When unstrained SnS2 (4-layer polytype, P63mc) is measured, the band gap is 2.22 eV (optical absorption). We ran LDA on 4H-SnS2 in No. 186 (-1% axial strain in the [11-20] direction) and found that its theoretical band gap is 1.20 eV.

We ran TASK on monoclinic Nb3WTi2C6 in No. 12 and found that its mean density of states in a window of roughly ±0.4 eV centred on E_F is 0.315 states/eV per atom.